Calculated properties

Bi2Eu2S5 in #164 by r2SCAN+rVV10 → volume 26 Å^3/atom
Fe2LaO6Sr in #150 by r2SCAN+U → volume 12 Å^3/atom
AsGeH3O6 in #1 by r2SCAN+rVV10 → volume 9 Å^3/atom
KNbSn3 in #221 by r2SCAN → volume 32 Å^3/atom
dizirconium silicide in #62 by r2SCAN → volume 20 Å^3/atom [experiment: Zr2Si (I4/mcm): volume 19.39 Å³/atom (diffraction)]
ScTaFeSi2 in C2/m by r2SCAN → volume 15 Å^3/atom
CeLu in #166 by r2SCAN → volume 28 Å^3/atom
Cs3PS4 in I-43m by r2SCAN+rVV10 → volume 35 Å^3/atom
Ge2Hg3K2S8 in #5 by r2SCAN+rVV10 → volume 26 Å^3/atom [experiment: volume 25.76 Å³/atom (293 K, diffraction)]
Li2MgS4Sn in #31 by r2SCAN+rVV10 → volume 22 Å^3/atom
C3TiU4 in #166 by r2SCAN → volume 15 Å^3/atom
MnO2V in #166 by r2SCAN+U → volume 10 Å^3/atom